Computed values

RPBE gives a GdThCN(110) slab (P4/mmm) a barrier to splitting gaseous H2 in RPBE of 0.22 eV, an energy of H2's fragments side by side in RPBE of -0.38 eV and a transition-state energy for splitting H2 in RPBE of 0.22 eV.
a fit to the RPA's screening (on r²SCAN's bands) predicts that NH4K3I4 (I-43m) has an inverse range of the screening of 1.18 Å⁻¹.
r²SCAN+rVV10 predicts that the lithium yttrium sulfide LiYS2 (R-3m) has an energy of formation of -2.14 eV/atom.
PBEsol gives Al2O3: α-Al2O3 with 1 O and 1 H added, in charge state −1, structure 926ec9 an energy from the start of -0.34 eV.
DFT (r2SCAN) predicts that the (310) surface of Pa (I4/mmm) has a surface energy of 1.75 J/m2.
r²SCAN+rVV10 gives elpasolite Cs2LiLuCl6 a hole self-trapping energy of 0.75 eV and a depth of the self-trapped hole's level of 2.55 eV.
DFT (r2SCAN) predicts that an AcSi2P2N7(111) slab (Pmn21) (remark: may be polar) has a surface energy of 1.70 J/m2.
an estimate of Eu²⁺'s light (r²SCAN+U ΔSCF and a learned potential's force constants, scaled to measurement) gives SrBr2 (P-3m1) an estimated energy of Eu²⁺'s 5d-4f emission of 2.93 eV.
r²SCAN+rVV10 predicts that an Y2CuO2I3(001) slab (P4/nmm) has a surface energy of 0.13 J/m2.
DFT (PBEsol) predicts that the sodium actinium sulfide NaAcS2 (P2/m) has a theoretical band gap of 2.00 eV.
PBEsol slabs in finite fields gives the −1.5%-strained stack of SrIrO3 on BaZrO3 with the BaZrO3 terminated by an AO plane a dead layer of 0.349 Å of SiO₂ and a capacitor's equivalent oxide thickness of 1.74 Å.
r²SCAN+rVV10 predicts that the cesium nitride CsN2 (Immm) has a theoretical band gap of 0.00 eV.